DFT results

compound & space group & theory & result & experiment \\
\hline
Na & Im-3m, no. 229 & SCAN & unit-cell edge length a 4.197 Å & a = 4.29 Å (bcc, 298 K) \\
α-Bi2O3 & P21/c & HSE06 & unit-cell edge length a 5.831 Å; b 8.426 Å; c-axis lattice parameter 7.549 Å; interaxial angle β 113.10 deg & a = 5.849, b = 8.164, c = 7.504 Å (alpha, monoclinic, 300 K, synchrotron powder XRD, on the paper's own axes) \\
Na2CdGe2Se6 & Cc & HSEsol & unit-cell edge length a 7.607 Å; b 13.179 Å; c-axis lattice parameter 12.072 Å; interaxial angle β 98.75 deg & - \\
CsCl-type TmAu & - & HSE06 & unit-cell edge length a 3.537 Å & a = 3.516 Å (CsCl type, 298 K) \\
B1 TiC & - & HSE06+D3 & unit-cell edge length a 4.255 Å & a = 4.325 Å (fcc rocksalt, ceramic, X-ray diffraction) \\
YNi$_2$B$_2$C & I4/mmm, no. 139 & rVV10 & unit-cell edge length a 3.559 Å; c-axis lattice parameter 10.473 Å & a = 3.52 Å (approximate) \\
YAu$_2$ & I4/mmm, no. 139 & HSE06 & unit-cell edge length a 3.725 Å; c-axis lattice parameter 9.028 Å & a = 3.691, c = 8.959 Å (MoSi2 type) \\
Heusler Ru$_2$TiSn & - & r2SCAN+D3 & unit-cell edge length a 6.224 Å & - \\